SrPb3S4(01-18) (R-3m) / r2SCAN+rVV10 / semilocal electron affinity 3.10 eV / semilocal ionisation energy 4.28 eV
Ta7Fe6(0001) (R-3m) / RPBE / adsorption energy of H by RPBE -0.79 eV / adsorption energy of OH by RPBE -1.56 eV / adsorption energy of H less that of OH by RPBE 0.76 eV
Gd2W4O15 (P2_1/c), Al in an interstitial position / r²SCAN / voltage for one added Al atom -0.01 V / volume that one added Al atom takes up -7.5 Å³ / change of the cell's net moment with one Al atom added 1 μB
ErAsSe (Pnma) / r2SCAN+rVV10 / bulk modulus 87 GPa
Ca2CdN2(001) (I4/mmm) / the study of adsorption in HSE06 (starting from r2SCAN's structures) / adsorption energy of O by HSE06 0.991 eV
Ti15VN16 (Im-3m) / r²SCAN / formation energy -1.90 eV per atom
TaNiB (P-62m) / r²SCAN / bulk modulus 287 GPa
Cu2ZnSiTeSe3 (P1) / HSE06+D3 / formation energy -0.43 eV per atom
RuIn2 (P4/mmm) / r²SCAN / formation energy -0.17 eV per atom
CsAg3S2 (C2/m) / r²SCAN / calculated band gap 0.75 eV
Cu7Ge(111) (Fm-3m) / RPBE (remark: on the Cu side of (111), next to Cu) / barrier to splitting adsorbed O2 in RPBE 0.15 eV / energy of O2's fragments side by side in RPBE -1.76 eV / transition-state energy for splitting O2 in RPBE -0.287 eV
Ag2CdGeS4 (Pmn21) / HISS / calculated band gap by HISS 2.26 eV / calculated excess of the least direct gap over the band gap by HISS 0.00 eV; vs measured: Ag2CdGeS4 (Pna21): band gap 2.32 eV (UV/vis/NIR diffuse reflectance)
CdAsP (I2_12_12_1) / HSE06 / volume 23.9 Å³ per atom
Fe14GaSi (P4/mmm) / r²SCAN / volume 12.0 Å³ per atom
Zr6N (P-31m) / r²SCAN / shear modulus 57 GPa / Young's modulus 145 GPa
PaTiTc2(211) (Fm-3m) / r²SCAN / surface energy 1.75 J/m²
Nd3GaO6 (Cmc2_1) / HSE06 (remark: 4f levels left out) / calculated least direct gap 5.45 eV
MgRu2O6 (P42/mnm) / r2SCAN+U / shear modulus 87 GPa / Young's modulus 228 GPa
Laves phase CsBi2(331) (Fd-3m) / r2SCAN+rVV10 / surface energy 0.30 J/m²
Sc3Zr2N4 (R-3m), temperature: 300 / Boltzmann equation in PET-MAD, on a structure that the potential relaxed and DFT didn't / mean width of the phonons, as a share of their frequency, at 300 K by the Boltzmann equation in a learned potential 0.66 % / share of the lattice thermal conductivity that is tunnelling between modes at 300 K by the Boltzmann equation in a learned potential 0.62 % / share of the heat-carrying phonons' scattering that is by four-phonon collisions at 300 K by the Boltzmann equation in a learned potential 4.6 % / free path beyond which half of the heat is carried at 300 K by the Boltzmann equation in a learned potential 62.8 nm
cubic monocalcium silicate perovskite / a fit to the RPA's screening (on r2SCAN's bands) / inverse range of the screening 1.57 Å⁻¹
Cu2Al2Te3S(101) (C2) / r²SCAN / surface energy 0.42 J/m²
alpha-SnSe (Pnma) / r²SCAN / electronic permittivity 15.03; vs measured: electronic permittivity 16 (single crystal, along c, 295 K, far-infrared reflectance)
Ba3AlO5(112) (I4/mcm) / r²SCAN / surface energy 0.71 J/m²